With PW91, we obtain for Nb3 W1 (space group P4/mmm) (biaxially strained by -0.8% in the (100) plane) a density of states within about 0.2 eV of the Fermi energy of 1.134 states/eV per atom, a strain energy per atom of 1.081 meV/atom and a mean in-plane stress σ<sub>∥</sub> (positive = tensile) of -1.217 GPa.
Calculations on Hf1 O4 Zr1 (space group P-4m2) (biaxially strained by +1.2% in the (001) plane) with r2SCAN meta-GGA yield a strain energy per atom of 5.630 meV/atom and a mean in-plane stress σ<sub>∥</sub> (positive = tensile) of 6.995 GPa.
With GGA-PBE, we obtain for cotunnite-type CaH<sub>2</sub> (space group Pnma) (biaxially strained by -2.4% in the (010) plane) a lowest optical phonon frequency at Γ (imaginary shown as negative) of 122.3 1/cm, an average ε<sub>∞</sub> of 4.524 and an isotropically averaged refractive index n(λ → ∞) of 2.127.
With PBE+D3(BJ), we obtain for Be1 Se1 Te1 Zn1 (space group Pmm2) a lowest optical phonon frequency at Γ (imaginary shown as negative) of 41.63 1/cm and an average ε<sub>∞</sub> of 7.419.
Calculations on ilmenite MgTiO<sub>3</sub> with GGA-PBE yield a calculated E<sub>g</sub> (direct) of 3.665 eV. When MgTiO3 (R-3) is measured, the band gap is 3.7 eV (298 K).
Calculations on PbSiP2 (space group R3m) (-0.8% biaxial strain in the (0001) plane) with optB88-vdW yield a calculated E<sub>g</sub> (direct) of 0.697 eV.
With HSE03, we obtain for Ge2 Sc2 Te5 (space group P-3m1) a calculated band gap E<sub>g</sub> of 0.90 eV.
Calculations on Ag2 In1 Ni1 (space group P3m1) (at a pressure of 4 GPa) with GGA-PBEsol yield a volume of 15.9 A^3/atom.
Calculations on C3 Ge1 Si4 (space group P-43m) with PBE+D3(BJ) yield a volume of 12.6 A^3/atom.
With GGA-PBE, we obtain for ZnSn3Te4 (space group Pm-3m) a longitudinal wave velocity of the polycrystalline aggregate of 3.458 km/s, a polycrystalline shear wave velocity of 1.986 km/s and a Debye temperature from elastic constants of 209.5 K.
Calculations on 1T-HfSe<sub>2</sub> (shear strain of +2.25% between the [11-20] and [0001] directions) with PET-MAD-S 1.6+D3(BJ) (machine-learned potential) (remark: without LO-TO splitting) yield a top zone-centre optical mode of 225 1/cm.
Calculations on spinel MgCo<sub>2</sub>O<sub>4</sub> (Fd-3m symmetry before optimization) with GGA-PBE yield a bulk modulus B<sub>0</sub> of 193 GPa.
With GGA-PBEsol, we obtain for Cd2SSe (space group P-4m2) (+4.5% biaxial strain in the (001) plane, other dimensions held) (remark: doubtful) a strain energy per atom of 34.13 meV/atom.
With EAM (force field), we obtain for Co2 Ni4 Pd1 (space group R-3m) a bulk modulus B<sub>0</sub> of 174 GPa.
With PET-OMAD-S (machine-learned potential), we obtain for Ba1 Cl1 P1 (space group Cc) (biaxially strained by -3% in the (001) plane) a volume of 28.8 A^3/atom.
Calculations on Pt1 Si1 Zr1 (space group F-43m) with optB88-vdW yield a lowest optical phonon frequency at Γ (imaginary shown as negative) of 204.1 1/cm.
With GGA-PBEsol, we obtain for Hf1 N2 Ti1 (space group P4/mmm) (biaxially strained by +0.5% in the (100) plane) a density of states within about 0.2 eV of the Fermi energy of 0.397 states/eV per atom, an average Fermi velocity of 7.598 10⁵ m/s, a strain energy per atom of 0.958 meV/atom and a mean in-plane stress σ<sub>∥</sub> (positive = tensile) of 2.954 GPa.
With GGA-PBEsol, we obtain for Pt2Pd (space group P-3m1) a volume of 14.9 A^3/atom.
With PBE+U, we obtain for MnTiO<sub>3</sub>-I a volume of 11.2 A^3/atom. In the lab, it shows a volume of 10.89 Å³/atom (diffraction).
Calculations on Ge1 Mo1 Si5 W2 (space group Cm) (biaxially strained by +3% in the (001) plane) with PET-OMAD-S (machine-learned potential) yield a volume of 14.3 A^3/atom.
With GGA-PBEsol, we obtain for Lu6GaAlC2 (space group P4/mmm) (remark: doubtful) a density of states within about 0.2 eV of the Fermi energy of 0.178 states/eV per atom.
With PET-OMAD-S (machine-learned potential), we obtain for Ge5Si3 (space group P3m1) (+1% uniaxial strain along [11-20]) a volume of 21.7 A^3/atom.
Calculations on 2H-WSe<sub>2</sub> with optB88-vdW yield a direction-averaged hole mass m<sub>h</sub> (harmonic mean) of 0.898 mₑ, an arithmetic mean of the Voigt and Reuss shear moduli of 32.15 GPa, a polycrystalline Young's modulus (Hill) of 78.96 GPa, an elastic stiffness c11 of 180.7 GPa and an elastic stiffness c12 of 39.56 GPa. When WSe2 (1H monolayer, P63/mmc) is measured, the hole mass is 0.4 m_e (monolayer, doped, scanning SET compressibility). When WSe2 (P63/mmc) is measured, the Young's modulus is 258.6 GPa (monolayer).
Calculations on Ba2 Bi1 O6 V1 (space group Pm) with GGA-PBE yield a DOS at the Fermi level of 0.225 states/eV per atom, a spin polarization around the Fermi energy of 74.86 % and a largest atomic spin magnetic moment of 0.460 Bohr magnetons.